First-principles data

formula & symmetry & case & functional & remark & result & measured \\
\hline
TiMo5Al2 & R-3m & Zn substituting for Al, 1 in 8 & r²SCAN & - & substitutional energy 1.0 eV & - \\
Pt$_{2}$FeNi$_{2}$Si$_{2}$ & C2/m & - & PBEsol+DMFT & - & largest paramagnetic-state d-shell local moment at long times 2.005 Bohr magnetons; maximum instantaneous local moment of a d shell 2.362 Bohr magnetons & - \\
NbCuSn(001) slab & Pnma & film thickness 11.8 Å & r²SCAN & - & γ$_{surf}$ 1.6 J m-2 & - \\
In$_{4}$NAs$_{2}$Sb & R3m & $\mathrm{H_{i}}^{×}$ center, 32-site supercell & LDA & - & density of states N(E) averaged over approximately E$_{F}$ ± 0.4 eV 0.144 states/eV per atom & - \\
ordered AlP$_{0.5}$As$_{0.5}$ & - & film with its surfaces parallel to the (110) planes, ≈8 Å thick, As → Sb substitution at the outermost As sites & optB88-vdW & - & valence band maximum below the vacuum level 5.5 eV & - \\
Sc$_{4}$RuRh$_{2}$Sn & R$\bar{3}$m & - & r²SCAN & - & density of states N(E) averaged over approximately E$_{F}$ ± 0.4 eV 0.461 states/eV per atom & - \\
NbVMo$_{3}$ & C2/c & $\mathrm{W_{Mo}}$ center (next to 7 Mo, 6 Nb and 1 V), 1 in every 18 substituted & r²SCAN & - & lattice parameter a 4.450 Å; unit cell dimension b 15.70 Å; unit-cell edge length c 4.448 Å; mean distance between the dopant and its 14 nearest neighbours 2.925 Å; change in cell volume per atom 0.065 % & - \\
fergusonite YNbO4 & C2/c & V substituting for Y, 1 in 8 & DD-RSH-CAM & - & calculated widest DOS gap near the Fermi level E$_{F}$ 6.108 eV; calculated energy gap between occupied and unoccupied states 6.108 eV; net spin magnetic moment per cell 2 Bohr magnetons; maximum atom-resolved spin moment 1.740 Bohr magnetons & undoped YNbO4 (C2/c): band gap = 4.4 eV (transmittance) \\
Pd5Sn & Cmme & - & WC & - & density of states N(E) averaged over approximately E$_{F}$ ± 0.4 eV 0.813 states/eV per atom & - \\
Mg$_{3}$Y$_{3}$PtSi$_{2}$ & P$\bar{6}$2m & - & r2SCAN+D3(BJ) & - & density of states N(E) averaged over approximately E$_{F}$ ± 0.4 eV 0.349 states/eV per atom & - \\
24R-SiC & R3m & Cd substituting for Si (site 1 of 8), 4.17% Cd & r2SCAN+D4 & - & net spin magnetic moment per cell 2 Bohr magnetons; maximum atom-resolved spin moment 0.276 Bohr magnetons & - \\
PtPd$_{3}$In$_{4}$ & R$\bar{3}$m & $\mathrm{H_{i}}^{×}$ center, 32-site supercell & r2SCAN+SOC & - & density of states N(E) averaged over approximately E$_{F}$ ± 0.4 eV 0.318 states/eV per atom & - \\
Ca$_{2}$Au$_{2}$PSb(11$\bar{2}$0) slab & P3m1 & film thickness 4.4 Å & HSE12s & - & calculated electronic band gap 1.0 eV & - \\
sphalerite (zinc sulphide) & - & $\mathrm{Co_{Zn}}$ center, 1 in every 27 substituted & PBEsol+U & - & net spin magnetic moment per cell 2.998 Bohr magnetons; maximum atom-resolved spin moment 2.549 Bohr magnetons & - \\
NaAg$_{2}$AlF$_{6}$ & R$\bar{3}$ & $\mathrm{Sr_{Na}}$ center, 1 in every 4 substituted & AM05 & - & substitutional energy -1.8 eV & - \\
SrNbO$_{3}$ & I4/mcm & $\mathrm{O_{i}}^{×}$ center, 30-site supercell & r2SCAN+rVV10 & - & density of states N(E) averaged over approximately E$_{F}$ ± 0.4 eV 0.229 states/eV per atom & - \\
TiCo(100) slab & Pnma & film thickness 10.4 Å & HSE06 & - & density of states N(E) averaged over approximately E$_{F}$ ± 0.2 eV 0.468 states/eV per atom & - \\
Ca$_{2}$MnI$_{6}$ & - & $\mathrm{Ag_{Mn}}$ center in a sheet, 1 in every 4 substituted & r²SCAN & - & net spin magnetic moment per cell 16 Bohr magnetons; maximum atom-resolved spin moment 4.666 Bohr magnetons & - \\
Nb$_{2}$W$_{3}$Mo$_{4}$(10$\bar{1}$0) slab & P$\bar{3}$m1 & film thickness 7.7 Å & GGA-PBEsol & - & γ$_{surf}$ 3.5 J m-2 & - \\
BaPd$_{2}$Al & R$\bar{3}$m & $\mathrm{Pd_{Al}}^{×}$ center, 52 atoms per supercell, pure elements as reference & r2SCAN+rVV10 & doubtful: it includes the strain energy of another functional's geometry & energy of formation 0.9 eV & - \\
NbMo$_{3}$Se$_{6}$Te$_{2}$ & P3m1 & $\mathrm{Va_{Mo}}^{×}$ center (site 2 of 3), 36-site supercell & HSE03 & - & density of states N(E) averaged over approximately E$_{F}$ ± 0.4 eV 0.375 states/eV per atom & - \\
MgB$_{2}$F$_{8}$ & C2/m & - & SevenNet-l3i5+D3(BJ) (machine-learned potential) & - & frequency of the lowest Γ-point optical mode (negative values denote imaginary frequencies) 35.98 cm⁻¹ & - \\
Rb$_{2}$PdH$_{4}$ & P4$_{2}$/mnm & $\mathrm{Sb_{Pd}}$ center, 1 in every 8 substituted & r2SCAN+D3(BJ)-ATM & - & net spin magnetic moment per cell 1 Bohr magnetons; maximum atom-resolved spin moment 0.081 Bohr magnetons & - \\
Hf3Zr3In8 & Amm2 & - & vdW-DF3-opt1 & - & density of states N(E) averaged over approximately E$_{F}$ ± 0.4 eV 0.675 states/eV per atom & - \\